DFT results

Ag-Ni compound Ag7Ni3 [C2/m] by N12 -> volume 15 Å^3/atom
Mo-Cr compound MoCr5 [Cmmm] by r2SCAN meta-GGA -> volume 12 Å^3/atom
Hg-Cu compound HgCu5 [P4/mmm] by BEEF-vdW -> volume 14 Å^3/atom
silver copper fluoride (AgCuF3) [Pm-3m] by SCAN -> volume 12 Å^3/atom
Sn [Pm-3m] by r2SCAN meta-GGA -> volume 29 Å^3/atom; vs experimental value: Sn (I41/amd): volume = 27.05 Å³/atom (diffraction)
Ag2HfWO6 [R3] by SevenNet-l3i5 (machine-learned potential) -> volume 14 Å^3/atom
normal spinel Mg2SnO4 [Fd-3m] by DFT (PBEsol) -> volume 11 Å^3/atom
mercury cadmium sulfide (Hg2Cd5S7) [I-4m2] by SevenNet-0 (machine-learned potential) -> volume 26 Å^3/atom
CoNiInSb [Pmn21] by DFT (PBEsol) -> volume 16 Å^3/atom
Sn2GePb [P-6m2], +1.6% biaxial strain in the (10-10) plane by DFT (PBEsol) -> volume 34 Å^3/atom
Ge6SSe4Te [Cm], at 4.5 GPa by r2SCAN meta-GGA -> volume 22 Å^3/atom
Co-Pd-Ni-Cu compound CoPd4Ni2Cu [P4mm], +2% biaxial strain in the (001) plane by r2SCAN meta-GGA -> volume 13 Å^3/atom
Cu3MnSe2S2 [Cmm2] by DFT (PBEsol) -> volume 20 Å^3/atom
Y3ScGeBiS2 [Pm] by HSE06 hybrid DFT -> volume 24 Å^3/atom
SnMoS2Se2 [Pm], at 2 GPa by rVV10 -> volume 22 Å^3/atom
silver aluminum sulfide (AgAlS2) [Pna21], +3% uniaxial strain along [001] by PET-OMAD-S+D3(BJ) (machine-learned potential) -> volume 20 Å^3/atom; vs experimental value: unstrained AgAlS2 (P3m1): volume = 18.14 Å³/atom (diffraction)
zirconium titanium platinum selenide (Zr2TiPtSe8) [P2/m], at 2 GPa by r2SCAN+D3(BJ) -> volume 22 Å^3/atom
C20H8N2S4 [P21], at 6 GPa by HSE06+D3(BJ) -> volume 10 Å^3/atom; vs experimental value: C20H8N2S4 (P21) at ambient pressure: volume = 12.16 Å³/atom (298 K, diffraction)
Sr-Ag-Bi compound SrAgBi [P-6m2] by WC -> volume 30 Å^3/atom; vs experimental value: SrAgBi (P63/mmc): volume = 29.10 Å³/atom (diffraction)
MnTe [F-43m] by DFT (PBEsol) (remark: not the ground state) -> volume 30 Å^3/atom; vs experimental value: MnTe (P63/mmc): volume = 25.25 Å³/atom (diffraction)
γ-CuI by r2SCAN+rVV10 -> volume 27 Å^3/atom; vs experimental value: volume = 27.74 Å³/atom (diffraction)
C2N2Te4 [P21/c] by PET-MAD-S 1.6+D3(BJ) (machine-learned potential) -> volume 29 Å^3/atom
Hf-Mn-Al compound Hf2Mn4Al3 [P-3m1] by DFT (PBEsol) -> volume 14 Å^3/atom
chalcopyrite CuBS2, -1.6% biaxial strain in the (100) plane by r2SCAN meta-GGA -> volume 14 Å^3/atom
ordered PbZnS0.5Te1.5 [C2/m] by DFT (PBEsol) -> volume 29 Å^3/atom
barium tin telluride (Ba2SnTe3) [C2/c], -1.5% biaxial strain in the (001) plane by r2SCAN meta-GGA -> volume 40 Å^3/atom
ordered Cd0.5Zn0.5Se0.25Te0.75 [P3m1] by Stillinger-Weber (force field) -> volume 29 Å^3/atom
Au-Zn-Al compound Au4Zn2Al [I4/mmm], +2.4% biaxial strain in the (001) plane by r2SCAN meta-GGA -> volume 17 Å^3/atom
platinum silicide (PtSi4) [Ccce] by PET-OMAD-S (machine-learned potential) -> volume 15 Å^3/atom
ordered Hf0.5Zr0.5SnAs [I-4m2] by DFT (PBEsol) -> volume 21 Å^3/atom
Co4PdFe [Cm] by MACE-MPA-0 (machine-learned potential) -> volume 12 Å^3/atom
ScCuOS [R-3m] by DFT (PBEsol) -> volume 13 Å^3/atom